Sc6Fe8Ga2B32O [Cm], spin-restricted; DFT-r2SCAN; volume: 8.7 Å³ per atom
CuAuGa2O4 [P-6m2]; DD-r²SCANH with spin-orbit coupling; excess of the least direct gap over the band gap by DD-r2SCANH: 1.33 eV
In2MoO6 [P42/mnm]; DFT-HSE06; calculated band gap: 2.33 eV
SrCa3La2Sb2O12 [P1]; DFT-r2SCAN; hole self-trapping energy: 0.74 eV; depth of the self-trapped hole's level: 2.07 eV
BaRuGa3 [Pm-3m]; DFT-r2SCAN; bulk modulus: 82 GPa
Nd2Bi [I4/mmm], (112) face; r²SCAN+rVV10; work function: 3.24 eV
Ba2AgTe4 [P-4m2], (110) face; DFT-r2SCAN; work function: 4.52 eV
Ba3ZnO4 [Pnma]; r²SCAN+rVV10; volume: 17.5 Å³ per atom
Bi3CuGe6O18 [P1]; r²SCANh; formation energy: -1.51 eV per atom
TiAu4 [I4/m]; DFT-r2SCAN; density: 16.34 g/cm³; energy above competing phases: -12 meV/atom; states at Fermi level: 0.38 per eV per atom
Li5GeAs3 [C2/m], spin-restricted; DFT-r2SCAN; formation energy: -0.66 eV per atom
Ca5Sn2 [Cccm]; DFT-r2SCAN; bulk modulus: 31 GPa
CdAlSbTe [R3m]; derived from HSE06, and from the study of doping limits (r²SCAN+rVV10, against HSE06's band edges); span between the two doping limits: 1.09 eV
hexagonal YGaO3 [P63cm]; DFT-r2SCAN; net magnetic moment: 0.00 μB per atom
double perovskite Ba2MnWO6 [Fm-3m]; r²SCAN+U; bulk modulus: 135 GPa
Ti2Cd [I4/mmm]; DFT-r2SCAN; volume: 18.2 Å³ per atom [experiment: volume 18.36 Å³/atom (diffraction)]